{"formula": "TaW3", "sg": "Immm", "xc": "hybrid DFT (HSE06)", "atomic volume [Å³/atom]": 16.3}
{"formula": "As1 P1 Ta2", "sg": "No. 44", "xc": "BLYP", "atomic volume [Å³/atom]": 17.6}
{"formula": "Ir1 Rh1 Sb2 Ti2", "sg": "No. 115", "xc": "DFT (PBEsol)", "atomic volume [Å³/atom]": 18.8}
{"formula": "AgInTe2", "sg": "I-42d", "case": "-0.8% biaxial strain in the (100) plane", "xc": "hybrid DFT (HSE06)", "atomic volume [Å³/atom]": 34.0, "experiment": "unstrained AgInTe2 (I-42d): volume 33.02 Å³/atom (diffraction)"}
{"formula": "C3 Hf4 Ta1 V1", "sg": "No. 156", "xc": "DFT (PBEsol)", "atomic volume [Å³/atom]": 14.6}
{"formula": "Ag1 Na1 Si1 Te4 Zn1", "sg": "No. 82", "xc": "HSEsol", "atomic volume [Å³/atom]": 30.5}
{"formula": "Cd4 Se5 Zn1", "sg": "No. 119", "xc": "LC-ωPBE", "atomic volume [Å³/atom]": 26.4}
{"formula": "Ba1 Li4 Sb2", "sg": "No. 166", "xc": "SevenNet-0+D3(BJ) (machine-learned potential)", "atomic volume [Å³/atom]": 23.2}
{"formula": "Cu3Au-type TiPt3", "case": "+1% uniaxial strain along [111]", "xc": "DFT (PBEsol)", "atomic volume [Å³/atom]": 14.9, "experiment": "unstrained TiPt3 (Pm-3m): volume 14.80 Å³/atom (diffraction)"}
{"formula": "Fr2 Ga2 O1 Sb2", "sg": "No. 12", "xc": "r²SCAN+D3(BJ)", "atomic volume [Å³/atom]": 31.3}
{"formula": "Se3 Sn2 Sr1", "sg": "No. 71", "xc": "PET-OMAD-S (machine-learned potential)", "atomic volume [Å³/atom]": 27.8}
{"formula": "Cd1 Hg1 S4 Zn2", "sg": "No. 8", "case": "+0.75% uniaxial strain along [010]", "xc": "DFT (PBEsol)", "atomic volume [Å³/atom]": 22.0}
{"formula": "Cl6 Mg1 Rb1 Rh1", "sg": "No. 149", "xc": "DFT (PBEsol)", "atomic volume [Å³/atom]": 27.6}
{"formula": "Au2 Rh1 Ru1", "sg": "No. 119", "xc": "DFT (LDA)", "atomic volume [Å³/atom]": 15.0}
{"formula": "C1 Ga1 Ta1 Ti1", "sg": "No. 164", "xc": "DFT (PBEsol)", "atomic volume [Å³/atom]": 13.7}
{"formula": "Ba1 Cl4 Pb1", "sg": "No. 123", "xc": "optB88-vdW", "atomic volume [Å³/atom]": 31.2}